First-principles data

SrPd₂Bi₂ (010) surface (P2₁/m) / r2SCAN meta-GGA (remark: perhaps lowered by a distortion) / surface energy 0.62 J m⁻²
Ba3Rh7B2 (R-3m) / r2SCAN meta-GGA / net magnetization 0.00 μB per atom
Cs₂S₃ (Cmc2₁) / r2SCAN meta-GGA / average volume per atom 35.1 A^3/atom [measured: volume 34.21 Å³/atom (diffraction)]
Zr₃C₂Bi (P6₃/mmc) / r2SCAN meta-GGA / ρ 8.33 g/cm3 / energy above the lowest-energy combination of other phases -11 meV atom⁻¹ / cohesive energy Ec 6.62 eV atom⁻¹ / density of states at the Fermi level 0.32 per eV per atom
V₈N (001) surface (P4₂/mnm) / r2SCAN meta-GGA / surface energy 3.06 J m⁻²
Na₂BO₂(OH) (Pnma) / r2SCAN meta-GGA / theoretical electronic band gap 4.60 eV
SrPd₃Zn₂ (P6/mmm) / r2SCAN meta-GGA / ΔEf -0.68 eV atom⁻¹
RhPS (P2₁3) / r²SCAN+rVV10 (remark: the crystal is unstable) / decomposition energy for release of solid S 1.03 eV per S atom
CrRh6Zn5 (Cmmm) / r2SCAN meta-GGA / ΔEf -0.41 eV atom⁻¹
NbGaGe (Cmcm) / r2SCAN meta-GGA / bulk modulus K 145 GPa
Cs₂Ba₂O₃ (P2₁/c) / r²SCAN+rVV10 / ρ 5.16 g/cm3 / energy above the lowest-energy combination of other phases 41 meV atom⁻¹ / cohesive energy Ec 4.17 eV atom⁻¹
Mn₂FeGa (Imm2) / r2SCAN meta-GGA / max. atomic moment 3.33 Bohr magnetons / Js 0.00 T / abs((N_↑ − N_↓)/(N_↑ + N_↓)) at EF 0.00 % [measured: Mn2FeGa (tetragonal Heusler (D0_22-type), I4/mmm): saturation moment per atom 0.1775 μB (5 K, magnetometry)]
La₂Ni (Pnma) / r2SCAN meta-GGA / net magnetization 0.00 μB per atom
Hf₃ZrN (Cm) / r2SCAN meta-GGA / theoretical electronic band gap 0.00 eV
MgCdSn2As4 (I-4) / G0W0 with spin-orbit coupling / theoretical electronic band gap 0.82 eV
Ti₄GeN₃ (P6₃/mmc) / PBEsol+DMFT at 600 K / magnetic-ion character at the poorer band edge in DMFT, set to 0 if gapless or if a wide band determines the gap 0.00 %
NaBa₂N (R3m) / r2SCAN meta-GGA / ρ 3.53 g/cm3 / energy above the lowest-energy combination of other phases 11 meV atom⁻¹ / cohesive energy Ec 2.92 eV atom⁻¹ / density of states at the Fermi level 0.51 per eV per atom
high-temperature clinoenstatite (MgSiO₃) / r²SCAN+rVV10 / ρ 3.13 g/cm3 / energy above the lowest-energy combination of other phases 11 meV atom⁻¹ / cohesive energy Ec 6.14 eV atom⁻¹ [measured: MgSiO3 (enstatite, Pbca): density 3.209 g/cm³ (298 K, given as specific gravity)]
SnTe (Cmcm) / r²SCAN+rVV10 / net magnetization 0.00 μB per atom
SrLaMnSbO₆ (Pc) / r2SCAN meta-GGA / modulus of rigidity (G) 64 GPa / tensile modulus 166 GPa
LiBF₄ (P3₁21) / AFQMC on cohesion (with the RPA's size correction) / cohesive energy from auxiliary-field quantum Monte Carlo 5.03 eV atom⁻¹ / relative correlation contribution to the cohesive energy 23 %
Cr₂IrB₂ (Pnnm) / r2SCAN meta-GGA / max. atomic moment 1.88 Bohr magnetons / Js 0.07 T / abs((N_↑ − N_↓)/(N_↑ + N_↓)) at EF 10 %
Pb₇Bi₄Se₁₃ (101) surface (C2/m) / r²SCAN+rVV10 / surface energy 0.47 J m⁻²
C₄P₂F₁₂ (P-1) / r²SCAN+rVV10 / ρ 2.42 g/cm3 / energy above the lowest-energy combination of other phases 632 meV atom⁻¹ / cohesive energy Ec 4.23 eV atom⁻¹